Calculated properties

1. ScInN2 in R-3m, (10-10) surface, 5.6 Å film: MACE-MPA-0 (machine-learned potential) surface energy 1.8 J/m²
2. α-platinum dioxide in P-3m1, atomically thin sheet, 4 layers: DFT (PBEsol) hole mass (harmonic mean over directions) 1.892 m_e
3. ordered Ga<sub>0.5</sub>Al<sub>0.5</sub>Sb in R3m, (11-20) facet, 4.3 Å film: DFT-LDA ionization energy 5.1 eV
4. LiBC<sub>5</sub> in Amm2, (010) facet, 3.8 Å film: DFT (PBE) work function 5.7 eV
5. PbCdSnTe<sub>3</sub> in P3m1, neutral Te vacancy (next to 3 Pb and 3 Sn), 24-atom cell: rSCAN density of states within about 0.4 eV of the Fermi level 0.227 states/eV per atom
6. half-Heusler MgCuBi, substitutional Ge impurity at the Bi site, 1 in 8: DFT (PBEsol) lattice constant a 6.274 Å, mean distance from the doped site to its 4 nearest neighbours 2.571 Å, change in volume per atom -2.859 %
7. nickel (Ni) in Fm-3m, (001) facet, 3.5 Å film: DFT (PBEsol) surface energy 2.6 J/m²; vs measured: Ni (Fm-3m): mean surface energy = 1.9 J/m²
8. ScNbB<sub>2</sub> in Pmn2<sub>1</sub>, neutral Nb vacancy, 32-atom cell: DFT (PBE) density of states within about 0.4 eV of the Fermi level 0.580 states/eV per atom
9. lithium chloride (LiCl) in R-3m, substitutional S impurity at the Cl site, under +1% of biaxial strain in the (111) plane, 6.25% S: PBE+D4 calculated widest gap near the Fermi level 5.110 eV, calculated gap between filled and empty levels 0.412 eV; vs measured: undoped LiCl (rock salt, Fm-3m): band gap = 9.4 eV (mostly low-temperature values)
10. CsKSe<sub>3</sub> in Cmc2<sub>1</sub>: DFT-LDA volume 30 Å³ per atom
11. 2H-cadmium iodide, atomically thin sheet, 1 layer: PBEsol+D3(BJ) calculated band gap 2.5 eV; vs measured: CdI2 (P-3m1): band gap = 3.48 eV (an indirect gap, at 77 K, by optical absorption, on a single crystal)
12. SnHgSe<sub>2</sub> in Cm, atomically thin sheet, 3 layers: HSE06@PBE electron affinity 4.6 eV
13. thallium bismuth telluride (TlBiTe<sub>2</sub>) in R-3m, (11-20) facet, 4.5 Å film: DFT (PBEsol) ionization energy 4.7 eV
14. four-layer hexagonal barium ruthenate, neutral Ru vacancy, 40-atom cell, from the pure elements: DFT (PBEsol) formation energy 1.8 eV
15. CsLuS2 in P63/mmc, (11-20) surface, 9.9 Å film: rSCAN electron affinity 1.7 eV
16. CuAl<sub>3</sub> in P-3m1, (10-10) facet, 9.7 Å film: EAM (force field) surface energy 0.9 J/m²